First-principles data

Crystal & Space group & System & Method & Remark & Result & expt. \\
\hline
Zr₆CoAl₂ & P6̄2m & - & GGA-PBEsol & - & volume 19.5 Å³/atom & - \\
MnFeCo₂Ni₄ & Pmm2 & [010]–[001] shear strain: +4.5% & GGA-PBEsol & - & mean distance to the nearest neighbour 2.405 Å; shortest distance from Mn to its first shell of neighbours 2.417 Å; longest distance from Mn to its first shell of neighbours 2.551 Å & - \\
La₂ScNbO₇ & Ama2 & fixed La₂YNbO₇ cell & DFT-LDA & - & mean distance to the nearest neighbour 2.069 Å; mean distance from the Sc site to its 7 nearest neighbours 2.318 Å & - \\
InGaSb₂ & Pmmn & - & GGA-PBEsol & - & density of states within about 0.2 eV of the Fermi level 0.397 states/eV per atom & - \\
MnFe₂Ni₃ & P4/mmm & (001) plane strained biaxially by +0.5% & GGA-PBE & - & magnetic moment 1.53 μB/atom & - \\
zinc-blende HgSe & - & (001) plane strained biaxially by +1.5% & GGA-PBEsol & - & volume 29.2 Å³/atom & unstrained HgSe (F-43m): volume 28.07 Å³/atom (diffraction) \\
FeCo₂Ni₄Au & Pmm2 & (100) plane strained biaxially by +1% & GGA-PBE & - & calculated band gap 0.00 eV & - \\
MgZnSSe & P3m1 & - & GGA-PBEsol & - & hole mass (harmonic mean over directions) 0.345 m_e & - \\
Nb6SiAs & Pm-3 & - & MACE-MPA-0 (machine-learned potential) & - & shear modulus (Hill average) 90.25 GPa; Young's modulus (Hill average) 233.3 GPa; elastic constant C11 343.7 GPa; elastic constant C12 109.5 GPa; elastic constant C44 75.77 GPa; Poisson's ratio (Hill average) 0.293 & - \\
Sc₅YN₆ & C2/m & - & GGA-PBEsol & - & formation energy -2.02 eV/atom & - \\
Zr2WHfSe8 & - & sheet & rSCAN & doubtful: the average over energy may be far from the value at the Fermi level itself, and can even change the other way & density of states within about 0.2 eV of the Fermi level 0.520 states/eV per atom & - \\
Mg₃ZnO₄ & R3̄m & -1% uniaxial strain parallel to [112̄0] & r2SCAN meta-GGA & - & calculated smallest direct gap 4.138 eV & - \\